Calculated properties

AgLiCO3 (space group #4) by PBEsol -> density 4.289 g/cm³, mean distance to the nearest neighbour 1.537 Å, lattice constant a 3.137 Å, lattice constant b 9.042 Å, lattice constant c 4.847 Å, β of the conventional cell 100.2 °
PbHg2Zn3Se6 (space group Cm) by PBE -> density 6.371 g/cm³, mean distance to the nearest neighbour 2.558 Å, lattice constant a 15.32 Å, lattice constant b 4.165 Å, lattice constant c 11.26 Å, β of the conventional cell 111.9 °
Mo3NbS3Se5 (space group #6) by PBE+D3(BJ) -> density 6.314 g/cm³, mean distance to the nearest neighbour 2.459 Å, lattice constant a 5.658 Å, lattice constant b 3.268 Å, lattice constant c 12.40 Å, β of the conventional cell 90.58 °
Al2Ga3InAs5N (space group #8) by PBE -> density 4.777 g/cm³, mean distance to the nearest neighbour 2.331 Å, lattice constant a 20.74 Å, lattice constant b 3.967 Å, lattice constant c 6.477 Å, β of the conventional cell 90.33 °
HfTiZr2O8 (space group C222) by PBEsol -> density 5.552 g/cm³, mean distance to the nearest neighbour 2.005 Å, lattice constant a 5.557 Å, lattice constant b 10.39 Å, lattice constant c 5.563 Å, mean distance from Hf to its 6 nearest neighbours 2.069 Å
Pb4Te3Se (space group #47) by r2SCAN -> density 7.979 g/cm³, mean distance to the nearest neighbour 3.192 Å, lattice constant a 4.557 Å, lattice constant b 6.461 Å, lattice constant c 9.122 Å, mean distance from Te to its 6 nearest neighbours 3.246 Å
Mg4SiGe3N8 (space group #1) by PBE -> density 3.998 g/cm³, mean distance to the nearest neighbour 1.896 Å, lattice constant a 5.182 Å, lattice constant b 5.500 Å, lattice constant c 6.634 Å, mean distance from Ge to its 4 nearest neighbours 1.889 Å
CdMg5Te5Se (space group #157) by PBE -> density 3.935 g/cm³, mean distance to the nearest neighbour 2.733 Å, lattice constant a 7.896 Å, lattice constant c 7.432 Å, mean distance from Cd to its 4 nearest neighbours 2.817 Å, mean distance from Mg to its 4 nearest neighbours 2.787 Å
CdMg3O4 (space group #221) by r2SCAN -> density 4.885 g/cm³, mean distance to the nearest neighbour 2.196 Å, lattice constant a 4.393 Å, mean distance from Mg to its 6 nearest neighbours 2.196 Å, mean distance from Cd to its 6 nearest neighbours 2.196 Å
Zn2Cd2Mg2SO5 (space group #8) by PBE -> density 4.728 g/cm³, mean distance to the nearest neighbour 2.061 Å, lattice constant a 18.42 Å, lattice constant b 3.490 Å, lattice constant c 5.642 Å, β of the conventional cell 90.04 °
Ga3Al5P7Sb (space group #8) by PBE -> density 3.237 g/cm³, mean distance to the nearest neighbour 2.398 Å, lattice constant a 26.86 Å, lattice constant b 3.947 Å, lattice constant c 6.828 Å, β of the conventional cell 104.7 °
Na9SbP2 (space group #71) by PBEsol -> density 2.414 g/cm³, mean distance to the nearest neighbour 3.011 Å, lattice constant a 5.034 Å, lattice constant b 7.081 Å, lattice constant c 15.07 Å, mean distance from P to its 8 nearest neighbours 3.015 Å
Bi4Sb4Te11Se (space group #6) by PBE+D3(BJ) -> density 7.261 g/cm³, mean distance to the nearest neighbour 3.033 Å, lattice constant a 7.461 Å, lattice constant b 4.307 Å, lattice constant c 20.12 Å, β of the conventional cell 97.16 °
Ga2In3AlAs6 (space group #1) by PBEsol -> density 5.235 g/cm³, mean distance to the nearest neighbour 2.501 Å, lattice constant a 7.198 Å, lattice constant b 7.200 Å, lattice constant c 7.202 Å, mean distance from In to its 4 nearest neighbours 2.618 Å
L12 Ni3Pd (space group Pm-3m) by PBEsol -> density 10.16 g/cm³, mean distance to the nearest neighbour 2.536 Å, lattice constant a 3.587 Å, mean distance from Ni to its 12 nearest neighbours 2.536 Å, mean distance from Pd to its 12 nearest neighbours 2.536 Å
Al3TiNiCoRh2 (space group #38) by PBEsol -> density 7.343 g/cm³, mean distance to the nearest neighbour 2.531 Å, lattice constant a 3.030 Å, lattice constant b 8.232 Å, lattice constant c 8.201 Å, mean distance from Al to its 8 nearest neighbours 2.552 Å
BaTeO4 (space group #88) by PBE -> density 5.147 g/cm³, mean distance to the nearest neighbour 1.997 Å, lattice constant a 5.747 Å, lattice constant c 12.85 Å
K2NO8I (space group #119) by PBE -> density 2.625 g/cm³, lattice constant a 5.658 Å, lattice constant c 13.72 Å, mean distance from K to its 4 nearest neighbours 2.961 Å
TaVSb2O10 (space group Cm) by PBEsol -> density 5.692 g/cm³, mean distance to the nearest neighbour 1.868 Å, lattice constant a 7.673 Å, lattice constant b 7.529 Å, lattice constant c 6.690 Å, β of the conventional cell 106.4 °
TiMgO3 (space group #12) by PBE -> density 3.719 g/cm³, mean distance to the nearest neighbour 1.911 Å, lattice constant a 11.28 Å, lattice constant b 2.967 Å, lattice constant c 6.623 Å, β of the conventional cell 104.6 °; vs measured: TiMgO3 (hexagonal, R-3): density = 3.85 g/cm³ (298 K)
Ca2Pb3Sn2Sb (space group P-4m2) by PBE -> density 7.540 g/cm³, mean distance to the nearest neighbour 3.398 Å, lattice constant a 4.806 Å, lattice constant c 10.12 Å, mean distance from Sn to its 12 nearest neighbours 3.459 Å, mean distance from Sb to its 12 nearest neighbours 3.467 Å
Ru3Sc2ZrP3 (space group #38) by PBE -> density 7.026 g/cm³, mean distance to the nearest neighbour 2.537 Å, lattice constant a 3.689 Å, lattice constant b 11.29 Å, lattice constant c 6.554 Å, mean distance from Sc to its 11 nearest neighbours 2.840 Å
Bi2Ba3Na3P (space group #174) by PBEsol -> density 5.242 g/cm³, mean distance to the nearest neighbour 3.237 Å, lattice constant a 8.311 Å, lattice constant c 4.924 Å, mean distance from P to its 9 nearest neighbours 3.309 Å, mean distance from Bi to its 9 nearest neighbours 3.398 Å
zircon-type VYO4 by PBEsol -> density 4.290 g/cm³, mean distance to the nearest neighbour 1.806 Å, lattice constant a 7.108 Å, lattice constant c 6.246 Å, mean distance from Y to its 8 nearest neighbours 2.353 Å; vs measured: density = 4.21 g/cm³ (wakefieldite, synthetic), a = 7.118, c = 6.289 Å (zircon type, single crystal)
InAl2As3 (space group #36) by PBEsol -> density 4.449 g/cm³, mean distance to the nearest neighbour 2.484 Å, lattice constant a 12.29 Å, lattice constant b 7.098 Å, lattice constant c 6.736 Å, mean distance from In to its 4 nearest neighbours 2.634 Å
Sr2Ir3O8 (space group R-3m) by PBEsol -> density 8.107 g/cm³, mean distance to the nearest neighbour 2.066 Å, lattice constant a 6.343 Å, lattice constant c 15.52 Å, mean distance from Sr to its 6 nearest neighbours 2.462 Å
SiSe2 (space group #122) by PBE -> density 3.752 g/cm³, mean distance to the nearest neighbour 2.312 Å, lattice constant a 5.979 Å, lattice constant c 9.211 Å, mean distance from Se to its 2 nearest neighbours 2.312 Å; vs measured: SiSe2 (phase not stated): density = 3.665 g/cm³
Pt3RbCsS4 (space group #42) by PBEsol -> density 6.698 g/cm³, mean distance to the nearest neighbour 2.624 Å, lattice constant a 6.401 Å, lattice constant b 10.87 Å, lattice constant c 13.28 Å, mean distance from Cs to its 17 nearest neighbours 3.796 Å
SnCdMg3SiO8 (space group #160) by PBEsol -> density 4.927 g/cm³, mean distance to the nearest neighbour 1.890 Å, lattice constant a 6.063 Å, lattice constant c 14.62 Å, mean distance from Mg to its 6 nearest neighbours 2.125 Å, mean distance from Cd to its 6 nearest neighbours 2.232 Å
ilmenite NbLiO3 by PBE -> density 4.291 g/cm³, mean distance to the nearest neighbour 1.947 Å, lattice constant a 5.242 Å, lattice constant c 14.43 Å, mean distance from Li to its 6 nearest neighbours 2.223 Å; vs measured: a = 5.212, c = 14.356 Å (powder, Powder X-ray Rietveld refinement); NbLiO3 (R3c): density = 4.635 g/cm³ (single crystal, near-stoichiometric composition)
ZrSiO4 (space group #5) by PBE -> density 2.138 g/cm³, mean distance to the nearest neighbour 1.716 Å, lattice constant a 5.877 Å, lattice constant b 10.18 Å, lattice constant c 9.518 Å, β of the conventional cell 90.00 °; vs measured: ZrSiO4 (phase not stated): density = 4.6 g/cm³ (293 K)
Ge4Te3S (space group Pm-3m) by PBEsol -> density 6.072 g/cm³, mean distance to the nearest neighbour 2.889 Å, lattice constant a 5.778 Å, mean distance from S to its 6 nearest neighbours 2.889 Å, mean distance from Te to its 6 nearest neighbours 2.889 Å